Computed values

Crystal; Symmetry; Case; Functional; Calculated VBM–CBM gap [eV]; measured
Sr₂TiSnO₆; I4/m, No. 87; (100) facet, film thickness 8.5 Å; WC; 2.32; -
BN; P6̄m2, No. 187; isolated sheet, 2-layer-thick film; r²SCAN+rVV10; 5.07; BN (P-6m2): optical gap = 6.1 eV (film, 1 layer, 10 K, deep-UV reflectance and photoluminescence)
W₆Mo; P1̄, No. 2; -; SCAN; 0.00; -
SnBiSbTe4; R3m; sheet, 1 layer; r²SCAN; 0.89; -
cubic GaP; -; (110) facet, film thickness 11.7 Å; PBE0@PBE; 2.52; bulk GaP (cubic, F-43m): band gap = 2.26 eV (300 K)
ordered ZnSe₀.₅Te₀.₅; P3m1, No. 156; (112̄0) facet, film thickness 6.2 Å; RPBE; 2.28; bulk ZnSe0.5Te0.5 (alloy, F-43m): band gap = 2.12 eV
Hf₃S₅Te; R3, No. 146; isolated sheet, 1-layer; PBE+D3(BJ); 0.82; -
ordered Mg₀.₅Zn₀.₅O; Pmn2₁, No. 31; (100) facet, film thickness 9.9 Å; PBE+D3; 2.01; Mg0.5Zn0.5O (alloy): band gap = 4.5 eV (film)
BC8 Si; -; (001) facet, film thickness: 6.7 Å, termination: H; HSE03; 1.24; bulk Si (Ia-3): band gap = 0.03 eV (far-infrared transmission)
zinc-blende TiC; -; (110) facet, film thickness 14.9 Å; HSE; 0.81; -
Sc₂InN₃; C2/m, No. 12; -; B3LYP; 2.34; -
Ga₂Al₂SiO₈; C2/m, No. 12; (001) facet, film thickness 22.4 Å; r²SCAN+D4; 2.45; -
Na3PSe4; P-421c; -; PBE0@PBE; 2.74; -
ordered LiCl₀.₇₅Br₀.₂₅; R3̄m, No. 166; -; GGA-PBEsol; 5.14; -
TaMoN₂; P3m1, No. 156; (112̄0) facet, film thickness 7.7 Å; GGA-PBE; 0.00; -
CdZnO2; P3m1; (11-20) surface, 10.1 Å film; PBEsol0; 2.71; -
Cd₃SSeTe; Imm2, No. 44; (100) facet, film thickness 4.4 Å; HSE06@PBE; 2.33; -
thortveitite-type In₂Ge₂O₇; -; -; HSE06@PBE; 3.77; band gap = 4.43 eV
2H-SnS₂; P3̄m1, No. 164; -; HSEsol; 1.96; band gap = 2.14 eV (300 K, optical absorption)
B2 TiRu; Pm3̄m, No. 221; (110) facet, film thickness 12.9 Å; GGA-PBE; 0.00; bulk TiRu (B2, Pm-3m): band gap = 0 eV (a metal, no gap)
ferroelectric orthorhombic HfO₂; -; (100) facet, film thickness 7.8 Å; HSE06@PBE; 5.84; HfO2 (phase not stated): band gap = 6.0 eV (gate dielectric)
Cu3Au-type TiZn₃; -; (111) facet, film thickness 4.5 Å; RPBE; 0.00; -
AlPS₄; I4̄, No. 82; (100) facet, film thickness 8.3 Å; HSEsol; 3.03; -
ordered W₀.₅Mo₀.₅Se₂; Pmma, No. 51; isolated sheet, 2-layer-thick film; LDA; 1.13; W0.5Mo0.5Se2 (monolayer, P63/mmc): optical gap = 1.57 eV (monolayer, 300 K, photoluminescence)